Calculated properties

formula	space group	theory	remark	ΔHf [eV atom⁻¹]	experimental value
orthorhombic Ag₂GaSnSr	Imm2	HSE06	-	-0.34	-
tetragonal ordered Hf₀.₅Zr₀.₅Cu	P4mm	rev-vdW-DF2	-	-0.18	-
orthorhombic GaMg₂Si	Amm2	GGA-PBEsol	-	-0.12	-
ZrO2	P42/nmc	GGA-PBEsol	doubtful	-3.50	ZrO2 (P21/c): formation enthalpy = -3.802 eV per atom (at 298.15 K)